B19 PtMo
functional: PBE
bulk elastic modulus: 276 GPa

Cs2Ba4Si2O10 (space group I4/m, no. 87)
functional: r2SCAN
calculated density: 5.30 g/cm3
signed distance to the hull of all other phases (positive above): 109 meV/atom
cohesion energy: 5.31 eV/atom

CsCl-type rhodium silicide
functional: r2SCAN
average volume per atom: 13 Å3/atom
lab value: RhSi (P21/c): volume = 13.04 Å³/atom (diffraction)

MgLu2Ge2 (space group P4/mbm, no. 127)
functional: r2SCAN
bulk elastic modulus: 84 GPa

Sr3P4 (space group Fdd2, no. 43)
functional: r2SCAN
calculated density: 3.51 g/cm3
signed distance to the hull of all other phases (positive above): -16 meV/atom
cohesion energy: 3.85 eV/atom

Ir3W2B5 (space group Imm2, no. 44)
functional: r2SCAN
bulk elastic modulus: 324 GPa

sodium disilicate (space group Ccc2, no. 37)
functional: HSE06
calculated minimum vertical gap between the valence and conduction bands: 6.33 eV

Cu3OsHo4 (space group Pmn2_1, no. 31)
functional: r2SCAN
calculated density: 10.38 g/cm3
signed distance to the hull of all other phases (positive above): 2 meV/atom
total DOS at the Fermi energy: 0.54 per eV per atom

Dy2OS2 (space group P2_1/c, no. 14)
functional: GW (G0W0@r2SCAN)
remark: 4f levels left out
calculated energy gap: 4.1 eV

K2BN2 (space group I4/mmm, no. 139)
functional: r2SCAN
calculated density: 2.02 g/cm3
signed distance to the hull of all other phases (positive above): 248 meV/atom
cohesion energy: 3.90 eV/atom

Sr2Cu3O4Cl2 (space group I4/mmm)
functional: HSE06
HSE06 band gap: 2.46 eV

ScGdSi2 (space group Pmn2_1, no. 31)
functional: PBE
magnetization M: 0.0 μB per atom

Zn2Ni3O6 (space group C2/m)
functional: r2SCAN+rVV10
maximum local moment m_max: 1.26 μB
net magnetization: 0.44 T
modulus of the electron spin polarization P(E_F): 100 %
energy by which FM order is favored over the best competing order: 11 meV per magnetic atom

Pb2CaTeO6 (space group C2/c, no. 15)
functional: DD-r2SCANH with spin-orbit coupling
minimum direct energy gap less the fundamental gap with the dielectric-dependent hybrid DD-r²SCANH: 0.04 eV

LiCo3Ge2O8 (space group R-3m)
functional: r2SCAN+U
magnetization M: 0.0 μB per atom

cobalt monoboride (space group Cmcm, no. 63)
functional: PBE
magnetization M: 0.0 μB per atom

MgTl2S2 (space group P-3m1, no. 164)
functional: r2SCAN+rVV10
average volume per atom: 25 Å3/atom

manganese carbonate (space group P2/c, no. 13)
functional: r2SCAN+U+rVV10
maximum local moment m_max: 4.26 μB
net magnetization: 0.00 T
energy by which FM order is favored over the best competing order: -9 meV per magnetic atom
lab value: MnCO3 (calcite, R-3c): ordered moment = 5 μB (for Mn)

monoclinic scandium oxyfluoride
functional: r2SCAN+rVV10
average volume per atom: 11 Å3/atom
lab value: volume = 11.46 Å³/atom (diffraction)

Th2GeO6 (space group C2/c)
functional: r2SCAN
average volume per atom: 14 Å3/atom

copper cobaltite (space group I4_1/amd, no. 141)
functional: r2SCAN+U
remark: the magnetic order is undecided
maximum local moment m_max: 0.62 μB
net magnetization: 0.00 T
energy by which FM order is favored over the best competing order: 0.0 meV per magnetic atom

ZrLaAs (space group I4/mmm, no. 139), treated as non-magnetic
functional: r2SCAN
formation energy from the elements: -1.1 eV/atom

Cs2TeSe (space group Imm2)
functional: HSE06
calculated energy gap: 2.0 eV

O2H4I3Cl (space group Pm, no. 6)
functional: r2SCAN+D4
average volume per atom: 24 Å3/atom

WRaO4 (space group I4_1/a, no. 88)
functional: DD-r2SCANH with spin-orbit coupling
minimum direct energy gap less the fundamental gap with the dielectric-dependent hybrid DD-r²SCANH: 0.00 eV

CaBa5Si2O10 (space group C2, no. 5)
functional: r2SCAN
calculated density: 5.26 g/cm3
signed distance to the hull of all other phases (positive above): 74 meV/atom
cohesion energy: 5.91 eV/atom

Fe3Y4O12 (space group C2, no. 5)
functional: r2SCAN+U
average volume per atom: 12 Å3/atom

RuFeTe4 (space group P2/m, no. 10)
functional: HSE06
calculated energy gap: 1.0 eV

LaCu4Be2 (space group I4/mmm)
functional: r2SCAN
magnetization M: 0.0 μB per atom

sodium yttrium fluoride (space group P1, no. 1)
functional: PBE
magnetization M: 0.0 μB per atom

Cu2Hf3P4 (space group P-3m1, no. 164)
functional: r2SCAN
formation energy from the elements: -1.0 eV/atom

KLaMg4P4 (space group P2/c)
functional: r2SCAN
calculated density: 2.86 g/cm3
signed distance to the hull of all other phases (positive above): -6 meV/atom
cohesion energy: 3.54 eV/atom